According to evGW0@r²SCAN, C6Br4O6Ru2 (C2/m) (under an applied pressure of 4 GPa) has a computed E_g^dir of 4.798 eV.
According to SevenNet-l3i5 (machine-learned potential), TiMo7 (Cmmm) (-1% equibiaxial strain in (100)) has a strain energy E_s of 2.810 meV per atom and a ⟨σ_∥⟩ (tension positive) of -2.802 GPa.
At the PET-OMat-S (machine-learned potential) level, TiW3Co8 (P3m1) shows an enthalpy of formation of -0.06 eV per atom.
At the SevenNet-0 (machine-learned potential) level, In7NP3As3 (R3m) shows a volume per atom of 26.0 A^3/atom.
According to M05-2X, RbZn2I5 (C2) has a computed band-gap energy of 6.66 eV.
According to r²SCAN+rVV10, Ga4Te2SeS (R3m) has an average electron effective mass of 0.18 m0.
At the PBEsol level, Cd2Mn2SeTe3 (P3m1) (on the lattice of Cd2Zn2SeTe3) shows an average DOS within approximately ±0.2 eV of the Fermi level of 0.261 states/eV per atom, a spin polarization near E_F of -80.82 % and a maximum local spin moment of 4.178 Bohr magnetons.
According to SCAN, BaTi2O5 (Pnma) has a computed band-gap energy of 3.21 eV. Experimentally, BaTi2O5 (C2) has an optical gap of 3.4 eV (roughly, at an unstated temperature, from the optical absorption edge, on a single crystal).
At the r²SCAN+D3(BJ) level, MgCuAgZn6 (Cm) (+1.5% biaxial (010) strain at constant perpendicular cell length) shows a computed band-gap energy of 0.00 eV.
According to PBEsol, MgSn2Sb2 (R-3m) has a min. optical phonon freq. at Γ (imag. as negative) of 59.05 cm-1.
At the vdW-DF3-opt2 level, C18H10Te2 (P21/c) (remark: doubtful) shows an average electron effective mass of 1.86 m0.
At the rMS-RPBEl level, Cr2FeGaN (P4/mmm) shows an average DOS within approximately ±0.2 eV of the Fermi level of 0.620 states/eV per atom, a spin polarization near E_F of -31.06 % and a maximum local spin moment of 1.911 Bohr magnetons.
At the PET-OMat-S (machine-learned potential) level, HgS (P42/mnm) shows an energy relative to the P3m1 phase of 18.12 meV per atom.
According to PET-OMat-S (machine-learned potential), TaIrCuIn (F-43m) (remark: without LO-TO splitting) has a highest Γ-point phonon frequency of 174 cm-1.
At the vdW-DF3-opt1 level, C4H10O (P1) (under an applied pressure of 1.5 GPa) shows a volume per atom of 6.6 A^3/atom. In the lab, C4H10O (P1) at ambient pressure shows a volume of 7.99 Å³/atom (110 K, diffraction).
According to HSE06, HfS2 (Pnma) has a density of 7.695 g/cc, an avg. NN distance r_NN of 2.621 angstrom, a lattice parameter a of 6.746 angstrom, a length of lattice vector b of 3.838 angstrom, a cell length c of 8.088 angstrom and an average S-site bond length (first coordination sphere) of 2.636 angstrom. Experiment gives HfS2 (hexagonal, P-3m1) a density of 6.03 g/cm³ (theoretical density).